{"formula": "Rb2PbZnCl6", "sg": "R-3, No. 148", "xc": "HSE06", "computed least direct gap [eV]": 4.51, "computed band gap with spin-orbit coupling [eV]": 3.51, "computed least direct gap with spin-orbit coupling [eV]": 4.19}
{"formula": "Rb3K(TeO3)2", "sg": "P-3m1", "xc": "HSE06", "computed least direct gap [eV]": 4.89, "computed band gap with spin-orbit coupling [eV]": 4.72, "computed least direct gap with spin-orbit coupling [eV]": 4.89}
{"formula": "BaSiN2", "sg": "Cmce, No. 64", "xc": "HSE06", "computed least direct gap [eV]": 4.28, "computed band gap with spin-orbit coupling [eV]": 4.12, "experimental value": "band gap 4.1 eV (powder, diffuse reflectance), optical gap 4.1 eV (roughly, at an unstated temperature)"}
{"formula": "NiTa2F12", "sg": "P-1, No. 2", "xc": "HSE06", "computed least direct gap [eV]": 6.38, "computed band gap with spin-orbit coupling [eV]": 6.32}
{"formula": "Sr2YBiO6", "sg": "R-3, No. 148", "xc": "HSE06", "computed least direct gap [eV]": 4.04, "computed band gap with spin-orbit coupling [eV]": 4.00, "computed least direct gap with spin-orbit coupling [eV]": 4.09}
{"formula": "MnSc2VO6", "sg": "P1, No. 1", "xc": "HSE06", "computed least direct gap [eV]": 2.56}
{"formula": "Pu3O8", "sg": "Cmcm, No. 63", "xc": "HSE06", "computed least direct gap [eV]": 1.52}
{"formula": "Cs3MoF6", "sg": "I4/mmm, No. 139", "xc": "HSE06", "computed least direct gap [eV]": 3.01}
{"formula": "Sm3DyO6", "sg": "R-3, No. 148", "xc": "HSE06", "remark": "4f levels left out", "computed least direct gap [eV]": 5.48}
{"formula": "NaAlCr2O8", "sg": "C2/m, No. 12", "xc": "HSE06", "computed least direct gap [eV]": 3.65, "computed band gap with spin-orbit coupling [eV]": 3.57}
{"formula": "C12H18O5", "sg": "P-1, No. 2", "xc": "HSE06", "computed least direct gap [eV]": 4.43, "computed band gap with spin-orbit coupling [eV]": 4.44}
{"formula": "NpBr3F", "sg": "Ima2, No. 46", "xc": "r2SCAN+rVV10", "computed least direct gap [eV]": 1.17, "computed band gap with spin-orbit coupling [eV]": 1.09}
{"formula": "CsAgTiCl6", "sg": "P312, No. 149", "xc": "HSE06", "computed least direct gap [eV]": 2.52, "computed band gap with spin-orbit coupling [eV]": 2.48}
{"formula": "CuAlTeO6", "sg": "P42nm", "xc": "HSE06", "computed least direct gap [eV]": 2.34, "computed band gap with spin-orbit coupling [eV]": 2.20}
{"formula": "SrEuAuSb", "sg": "F-43m", "xc": "HSE06", "computed least direct gap [eV]": 0.83}
{"formula": "Cu4MnSi2S7", "sg": "C2, No. 5", "xc": "HSE06", "computed least direct gap [eV]": 2.70}